Computed values

compound & symmetry & case & method & remark & result & expt. \\
\hline
Cd6S5Se & P3m1 & - & AM05 & - & mean atomic volume 25.7 A^3/atom & - \\
Cd4Zn2S5Te & P3m1 & - & PBE & without LO-TO splitting & highest optical phonon frequency at Γ 310 cm^-1 & - \\
Ni4AgAuSn2 & P4/mmm & -0.75% biaxial strain in the (001) plane & PBE & - & mean atomic volume 14.9 A^3/atom & - \\
Ag2NiSn & Pm & +3.6% biaxial strain in the (001) plane & r²SCAN & - & electronic DOS in a window of about ±0.2 eV centered on the Fermi energy 0.372 states/eV per atom & - \\
BAlNSb & R3m & at 4 GPa & PBE & - & electronic DOS in a window of about ±0.2 eV centered on the Fermi energy 0.190 states/eV per atom & - \\
ordered W0.5Mo0.5 & Cmmm & at 6 GPa & LAK & - & calculated VBM–CBM gap 0.00 eV & - \\
GeBi2Te4 & - & ultrathin sheet, uniaxial strain εyy = -0.8%, y in-plane and ⊥ shortest lattice vector & HSE06@PBE & doubtful: the k-points may have missed a band edge, or a crossing of bands & ionization energy 5.42 eV & - \\
cubic BaZrO3 & - & at 6 GPa & PBE & without LO-TO splitting & highest optical phonon frequency at Γ 515 cm^-1 & BaZrO3 (cubic perovskite, Pm-3m) at ambient pressure: highest zone-centre phonon = 520 cm⁻¹ (ceramic, IR spectroscopy) \\
fluorite-type ScH2 & - & - & PET-OMat-S (machine-learned potential) & - & bulk modulus K 94 GPa & bulk modulus = 114 GPa \\
LiAu & R-3m & - & PET-OMat-S (machine-learned potential) & - & formation energy per atom -0.42 eV per atom & - \\
ordered In0.5Ga0.5AlO3 & R3 & R3 ordered phase, 88% dissimilar pairs & BLYP+D3 & doubtful: it includes the strain energy of another functional's geometry & relative energy taking the R3 atomic ordering with 25% unlike-species pairs as zero 12.43 meV atom⁻¹ & - \\
MnTiO3-I & - & at the lattice parameters of ZnTiO3 & PBEsol & doubtful & hole conductivity effective mass (directional harmonic mean) 1.949 m_e & - \\